SevenNet-l3i5 (machine-learned potential) predicts that Sr2ZrHfO6 [P4/mmm] has a cell volume per atom of 14.5 Å³ per atom.

PET-OMAD-S (machine-learned potential) gives cementite-type Pd3P (+0.8% [010] uniaxial strain) a cell volume per atom of 14.2 Å³ per atom. Experimentally, unstrained Pd3P (Pnma) has a volume of 14.35 Å³/atom (diffraction).